First-principles data

Task: estimate the LDA result for trigonal Ba3STe2 in P-3m1, No. 164.
Answer: elastic constant C13 30.30 GPa, elastic constant C33 56.94 GPa, elastic constant C44 32.78 GPa, Poisson's ratio (Hill average) 0.268, longitudinal speed of sound in a polycrystal 3.612 km/s and transverse speed of sound in a polycrystal 2.034 km/s

Task: estimate the r²SCAN result for tetragonal Cs2TeO4 in I-42m, No. 121.
Answer: density 3.218 g/cm³, mean distance to the nearest neighbour 2.158 Å, lattice constant a 6.996 Å, lattice constant c 9.645 Å and mean distance from the Cs site to its 4 nearest neighbours 2.993 Å

Q: What does vdW-DF-C09 give for InTe in Fmm2?
A: The volume is 35.5 Å³/atom.
When InTe (Fm-3m) is measured, the volume is 29.22 Å³/atom (diffraction).

Task: estimate the PET-MAD-S 1.6 (machine-learned potential) result for orthorhombic In3AlP2N2 in Pmm2, No. 25.
Answer: volume 18.6 Å³/atom

Q: What does r2SCAN+D3(BJ)-ATM give for LiGaSe2 in I-42d (remark: without LO-TO splitting)?
A: The highest zone-center phonon frequency is 352 cm-1.

Task: estimate the rMGGAC result for tetragonal Mg3BeN2O in P4/mmm, No. 123 (remark: doubtful).
Answer: hole mass (harmonic mean over directions) 1.210 m_e

Task: estimate the r²SCAN result for BeHg3SeTe3 in R3m.
Answer: volume 30.7 Å³/atom

Task: estimate the PET-OMat-S (machine-learned potential) result for Ca3STe2 in I4/mmm.
Answer: elastic constant C44 20.95 GPa, Poisson's ratio (Hill average) 0.231, longitudinal speed of sound in a polycrystal 4.454 km/s, transverse speed of sound in a polycrystal 2.636 km/s and elastic Debye temperature 280.5 K

Task: estimate the PBEsol result for PbPtO4 in P2/m.
Answer: elastic Debye temperature 345.6 K

Task: estimate the r²SCAN result for rhombohedral Sc6TaO12 in R-3, No. 148 (remark: doubtful: the average over energy may be far from the value at the Fermi level itself, and can even change the other way).
Answer: density of states within about 0.4 eV of the Fermi level 0.584 states/eV per atom

Task: estimate the HSE06 result for Sn4Ge7C in P3m1.
Answer: volume 24.8 Å³/atom

Q: What does PBEsol give for tetragonal LaAgTe in P4/nmm, No. 129 (remark: without LO-TO splitting)?
A: The highest zone-center phonon frequency is 147 cm-1.

Q: What does PBEsol+D3(BJ)-ATM give for ScInS2 in P63/mmc (-4.5% biaxial strain in the (0001) plane)?
A: The volume is 19.2 Å³/atom.

Q: What does MN15 give for tetragonal SrAl2Te4 in P4/nbm, No. 125 (-3% biaxial strain in the (110) plane)?
A: The calculated band gap is 3.33 eV.

Task: estimate the PET-OMat-S (machine-learned potential) result for cubic Sc2AlHg in Fm-3m, No. 225.
Answer: shear modulus (Hill average) 25.61 GPa, Young's modulus (Hill average) 68.97 GPa, elastic constant C11 81.55 GPa, elastic constant C12 71.62 GPa, elastic constant C44 63.54 GPa and Poisson's ratio (Hill average) 0.347

Q: What does rev-vdW-DF2 give for Mn2CoAl in F-43m?
A: The largest spin moment on one atom is 2.835 μB.

Q: What does PBEsol give for InGa3P4 in P3m1 (remark: doubtful)?
A: The lattice thermal conductivity along the c axis at 300 K is 29.73 W/(m K).

Task: estimate the SOGGA11 result for cubic Tl3TaTe4 in I-43m, No. 217.
Answer: formation energy -0.44 eV/atom

Task: estimate the r²SCAN result for monoclinic Sr2Ge4Te5S in C2/m, No. 12.
Answer: hole mass (harmonic mean over directions) 0.152 m_e

Q: What does HSE06 give for ScIn3AlN5 in R3m (+3% uniaxial strain along [1-100])?
A: The volume is 14.4 Å³/atom.

Task: estimate the MACE-MPA-0 (machine-learned potential) result for rhombohedral Mg2Hg2STe3 in R3m, No. 160.
Answer: elastic constant C44 12.38 GPa, Poisson's ratio (Hill average) 0.327, longitudinal speed of sound in a polycrystal 3.253 km/s, transverse speed of sound in a polycrystal 1.650 km/s and elastic Debye temperature 171.1 K

Q: What does PBEsol on HSE06 bands + SOC give for tetragonal Mg3BN3 in P4/mmm, No. 123 (-1.6% biaxial strain in the (001) plane)?
A: The electron mobility at 300 K (mean over directions) is 188.5 cm²/(V s), the electron mobility at 300 K (in the strained plane, on average) is 227.2 cm²/(V s) and the electron mobility at 300 K (normal to the strained plane) is 111.1 cm²/(V s).

Q: What does HSE06 give for tetragonal InSbTe2 in P4/mmm, No. 123?
A: The volume is 30.4 Å³/atom.

Q: What does PBEsol give for trigonal SrLaAg2Sb2 in P-3m1, No. 164?
A: The elastic constant C33 is 56.98 GPa, the elastic constant C44 is 31.30 GPa, the Drude plasma energy (mean over directions) is 2.710 eV, the Drude plasma energy (in the basal plane) is 3.124 eV, the resistivity times mean free path, ρλ (mean over directions) is 30.69 10⁻¹⁶ Ω m² and the resistivity times mean free path, ρλ (in the basal plane) is 23.93 10⁻¹⁶ Ω m².

Task: estimate the PET-MAD-S 1.6 (machine-learned potential) result for Ga3Al2N2Sb3 in I-4m2 (remark: without LO-TO splitting).
Answer: highest zone-center phonon frequency 468 cm-1

Q: What does PBEsol give for tetragonal Li2BaHfO4 in I-42m, No. 121?
A: The calculated smallest direct gap is 4.163 eV.

Task: estimate the PBEsol result for monoclinic BiSbIn2S6 in Pm, No. 6 (remark: doubtful).
Answer: β of the conventional cell 90.61 °

Q: What does optB88-vdW give for tetragonal ScRhPt2 in P4/mmm, No. 123 (+2% uniaxial strain along [100])?
A: The volume is 15.9 Å³/atom.

Q: What does HSE06 give for RbK4AuBi2 in R-3m?
A: The calculated smallest direct gap is 1.083 eV.

Q: What does MS0 give for TaNb3C3 in R3m?
A: The formation energy is -0.49 eV/atom.

Task: estimate the PBEsol result for Zn2C3 in C2/m (remark: without LO-TO splitting).
Answer: highest zone-center phonon frequency 1745 cm-1

Task: estimate the N12 result for trigonal RbHgGaF6 in P312, No. 149 (remark: without LO-TO splitting).
Answer: highest zone-center phonon frequency 500 cm-1